Simulation summary

Si7C (Cm)
functional: SevenNet-0 (machine-learned potential)
remark: without LO-TO splitting
top optical phonon: 582 cm-1

fergusonite NbLuO4 (C2/c), +2% equibiaxial strain in (001), other strain components zero
functional: r2SCAN
remark: without LO-TO splitting
top optical phonon: 795 cm-1

W3RuCN3 (P-6m2)
functional: PBEsol
remark: without LO-TO splitting
top optical phonon: 662 cm-1

PtTa (Cmcm)
functional: r2SCAN
remark: without LO-TO splitting
top optical phonon: 188 cm-1

InAuO2 (R-3m)
functional: PBEsol
remark: without LO-TO splitting
top optical phonon: 624 cm-1

W2SnP (P4mm)
functional: SOGGA11
remark: without LO-TO splitting
top optical phonon: 302 cm-1

B3 BeSe, 5 GPa
functional: r2SCAN
remark: without LO-TO splitting
top optical phonon: 537 cm-1
experiment: BeSe (F-43m): highest zone-centre phonon = 501 cm⁻¹ (film, Raman scattering)

NiCo7Ti4 (P2/m), 20 GPa
functional: CHGNet 0.3.0 (machine-learned potential)
remark: without LO-TO splitting
top optical phonon: 431 cm-1

AlCu2Ta (P4/mmm)
functional: HSE06
remark: without LO-TO splitting
top optical phonon: 281 cm-1

ZrTiCu (I4mm)
functional: HSE06
remark: without LO-TO splitting
top optical phonon: 253 cm-1

HfCo2Si2 (I4/mmm), strained +1.2% in shear between [100] and [001]
functional: MACE-MPA-0 (machine-learned potential)
remark: without LO-TO splitting
top optical phonon: 484 cm-1

Al5InAsSb5 (P3m1), +3% equibiaxial strain in (11-20)
functional: HISS
remark: without LO-TO splitting
top optical phonon: 351 cm-1

Zr3N2O3 (Cmcm)
functional: PBEsol
remark: without LO-TO splitting
top optical phonon: 699 cm-1

Ga4Ti2Lu (I4/mmm), +3.6% uniaxial deformation along [001], cell otherwise fixed
functional: r2SCAN
remark: without LO-TO splitting
top optical phonon: 279 cm-1

Hf2Mn3Ir (R-3m)
functional: HSE06
remark: not the ground state; without LO-TO splitting
top optical phonon: 364 cm-1

4H-SnS2 (P63mc), +3.6% shear strain between [0001] and [1-100]
functional: LDA
remark: without LO-TO splitting
top optical phonon: 354 cm-1
experiment: unstrained SnS2 (P-3m1): highest zone-centre phonon = 339 cm⁻¹ (single crystal, room-temperature far-infrared reflectivity)